First-principles data

PET-OMat-S (machine-learned potential) gives Co4NiRuTa4 [P4/mmm] an isotropic shear modulus μ (Hill approximation) of 58.79 GPa, a VRH Young's modulus of 161.2 GPa, a second-order elastic constant C11 of 249.7 GPa, a second-order elastic constant C12 of 194.3 GPa, a second-order elastic constant C13 of 176.9 GPa and a second-order elastic constant C33 of 276.8 GPa.
MACE-MPA-0 (machine-learned potential) predicts that Co2Ge3La2PbSi2 [Ima2] has a formation energy from the elements of -0.49 eV per atom.
MACE-MPA-0 (machine-learned potential) predicts that neodymium gallate [Pnma] has a mean atomic volume of 12.0 Å^3/atom. Measurements on it find a volume of 11.44 Å³/atom (diffraction).
HSE predicts that Au2InAlSSe3 [P1] has a formation energy from the elements of -0.57 eV per atom.
optPBE-vdW predicts that LaAuS2 [Pc] has a formation energy from the elements of -1.51 eV per atom.
GGA-PBEsol gives KLiPb2S3 [Cm] (remark: without LO-TO splitting) a top zone-centre optical mode of 391 cm^-1.
HSE predicts that LaTaN2O [Fmmm] (+0.5% biaxial strain in the (100) plane) has a longest O bond length in the first coordination shell of 2.027 angstrom and a (100) out-of-plane strain of -0.290 %.
r²SCAN predicts that C5TaTi3W [R3m] has a D(E) averaged from about 0.2 eV below to about 0.2 eV above E_F of 0.293 states/eV per atom.
HSE predicts that Au6CsRbSe4 [Cm] (remark: doubtful: the gap is so narrow that the bands may be crossed or inverted) has a calculated electronic band gap of 0.07 eV.
r²SCAN+D3(BJ) gives C8H9NSe [P-1] (at p = 0.5 GPa) a mean atomic volume of 9.8 Å^3/atom.
evGW0@r²SCAN gives AuGaCl4 [I-4] a calculated electronic band gap of 4.53 eV.
MACE-MPA-0 (machine-learned potential) predicts that CsLuTe2 [P6_3/mmc] has a bulk modulus B_0 of 23 GPa.